{"compound": "tantalum monosulfide (TaS)", "space_group": "P6_3/mmc", "method": "vdW-DF2", "calculated bandgap [eV]": 0.00}
{"compound": "In4AlP3SbAs", "space_group": "Cc", "system": "P1 order with 100% unlike pairs", "method": "r²SCANh", "calculated bandgap [eV]": 1.30}
{"compound": "Ga1 In5 Se6", "space_group": "Cm", "system": "+2% equibiaxial strain in (001), other strain components zero", "method": "HSE06+D3", "calculated bandgap [eV]": 0.95}
{"compound": "nickel(II) perrhenate (NiRe2O8)", "space_group": "P-3", "system": "UUD spin structure", "method": "DFT-HSE06", "calculated bandgap [eV]": 4.68}
{"compound": "Cd1 Pb1 Te2", "space_group": "R3m", "method": "DFT-PBEsol", "calculated bandgap [eV]": 0.84}
{"compound": "Ca3 Co1 O1", "space_group": "Pm-3m", "method": "DFT-r2SCAN", "calculated bandgap [eV]": 0.00}
{"compound": "C4 Hf1 Si1 V2", "space_group": "P3m1", "method": "TM", "calculated bandgap [eV]": 0.00}
{"compound": "Cd3 Mg1 Se1 Te3", "space_group": "Amm2", "method": "HSEsol", "calculated bandgap [eV]": 1.41}
{"compound": "Co16 Fe1 Ru1", "space_group": "C2/m", "method": "r²SCAN+rVV10", "calculated bandgap [eV]": 0.00}
{"compound": "Hg3 S2 Sn3 Te4", "space_group": "P4mm", "method": "DFT-PBEsol", "calculated bandgap [eV]": 0.00}
{"compound": "Rh1 Sn2", "space_group": "I4/mcm", "observed": "band gap 0 eV (C16, a metal, no gap)", "method": "optB86b-vdW", "calculated bandgap [eV]": 0.00}
{"compound": "CaBeSbH", "space_group": "P3m1", "method": "HSEsol", "calculated bandgap [eV]": 1.82}
{"compound": "Al8 As4 Ga1 In1 P6", "space_group": "Pm", "method": "WC", "calculated bandgap [eV]": 1.26}
{"compound": "copper (Cu)", "space_group": "Im-3m", "system": "under 2 GPa pressure", "observed": "Cu (Fm-3m) at ambient pressure: band gap 0 eV (a metal, no gap)", "method": "rVV10", "calculated bandgap [eV]": 0.00}
{"compound": "O2 W1 Zn1", "space_group": "R-3m", "method": "DFT-HSE06", "calculated bandgap [eV]": 0.00}
{"compound": "S5 Se1 Ti1 Zr2", "space_group": "Cm", "method": "PBE0", "calculated bandgap [eV]": 1.81}
{"compound": "Pb3Sb2O8", "space_group": "C2/m", "system": "+3% biaxial strain in the (001) plane", "method": "rev-vdW-DF2", "calculated bandgap [eV]": 1.60}
{"compound": "Au3 Cs1 K2 Sb2", "space_group": "R-3m", "method": "DFT-HSE06", "calculated bandgap [eV]": 1.55}
{"compound": "Nb1 O6 Rb2 Ta1", "space_group": "Imm2", "system": "under +3.38% shear between [010] and [100]", "method": "DFT (LDA)", "calculated bandgap [eV]": 2.39}
{"compound": "Ca1 O6 Pd2 Sr1", "space_group": "Amm2", "method": "DFT-HSE06", "calculated bandgap [eV]": 2.23}
{"compound": "N1 Sn1 Ti2", "space_group": "P6_3/mmc", "system": "-2% isotropic strain within the (0001) plane", "method": "DFT-PBEsol", "calculated bandgap [eV]": 0.00}
{"compound": "Bi2 O6 Te1", "space_group": "Aea2", "system": "+0.75% isotropic strain within the (001) plane", "method": "DFT-HSE06", "calculated bandgap [eV]": 2.71}
{"compound": "Cl3 Si1", "space_group": "R-3", "system": "under +2.25% shear between [1-100] and [11-20]", "method": "HSE06+D3", "calculated bandgap [eV]": 6.40}
{"compound": "Ca1 In2 O6 Si1", "space_group": "Cc", "system": "under 8 GPa pressure", "method": "mBJ", "calculated bandgap [eV]": 4.15}
{"compound": "S1 Se3 Sn5 Te1", "space_group": "I4mm", "system": "[001] axis strained uniaxially by -2%", "method": "HSE03", "remark": "doubtful: the gap is so narrow that the bands may be crossed or inverted", "calculated bandgap [eV]": 0.05}
{"compound": "Bi1 Ir1 Se1", "space_group": "P2_13", "system": "[111] axis strained uniaxially by +0.8%", "method": "DFT-HSE06", "calculated bandgap [eV]": 1.19}
{"compound": "Ir10 Nb1 Zr1", "space_group": "C2/m", "method": "DFT-HSE06", "calculated bandgap [eV]": 0.00}
{"compound": "AgHg2GaS2Se2", "space_group": "Cm", "system": "on the lattice of AgCd2GaS2Se2", "method": "HSEsol", "calculated bandgap [eV]": 0.55}
{"compound": "β-lead monoxide", "space_group": "Pbcm", "system": "+2.4% isotropic strain within the (100) plane", "observed": "unstrained PbO (β-PbO massicot, orthorhombic, Pbcm): band gap 2.7 eV", "method": "DFT-HSE06", "calculated bandgap [eV]": 2.98}
{"compound": "C4H7I2NS2", "space_group": "Cc", "system": "under 2.5 GPa pressure", "method": "MS-PBEl", "calculated bandgap [eV]": 2.65}
{"compound": "C6H2Cl2O4", "space_group": "P21/c", "system": "at 6 GPa", "method": "DSH", "calculated bandgap [eV]": 2.47}
{"compound": "Al2 C1 N1 O1 Sc1", "space_group": "R-3m", "method": "DFT-HSE06", "calculated bandgap [eV]": 1.09}